First-principles data

| crystal | symmetry | case | theory | atomic volume [Å3/atom] | expt. |
|---|---|---|---|---|---|
| intermetallic Ni$_5$AgIn$_9$ | P31m | under biaxial strain of +1% in the (0001) plane | DFT (PBEsol) | 18.2 | - |
| intermetallic Nb$_5$Ni$_2$ | I4/mmm | external pressure of 8 GPa | PET-MAD-S 1.6 (machine-learned potential) | 15.2 | - |
| chalcopyrite copper gallium sulfide | - | under uniaxial strain of +1.5% in the [100] direction | DFT (r2SCAN) | 18.7 | unstrained CuGaS2 (I-42d): volume 18.72 Å³/atom (diffraction) |
| Nb5AlC2 | P-6m2 | - | DFT (r2SCAN) | 14.9 | - |
| CaCoNiPb2 | P42/mmc | - | DFT (r2SCAN) | 22.4 | - |
| intermetallic Fe$_3$Co$_2$Pt$_6$Ni | Amm2 | - | PET-OMat-S (machine-learned potential) | 13.1 | - |
| intermetallic RuZn$_7$ | Fm$\bar{3}$m | under uniaxial strain of -1% in the [001] direction | DFT (PBEsol) | 13.5 | - |
| NbNiGe (niobium nickel germanide) | P4/nmm | - | MACE-MPA-0 (machine-learned potential) | 14.6 | - |
| Mn$_{12}$Si$_5$ (manganese silicide) | R32 | - | DFT (PBEsol) | 11.3 | - |
| ordered SnPbSe$_{0.25}$S$_{0.25}$Te$_{1.5}$ | P$\bar{1}$ | - | DFT (r2SCAN) | 31.8 | - |
| CuBS$_2$ | I$\bar{4}$2d | under biaxial strain of +1.6% in the (100) plane | PET-OMAD-S (machine-learned potential) | 14.0 | - |
| Ga5Al3Se7S | P3m1 | - | rev-vdW-DF2 | 24.6 | - |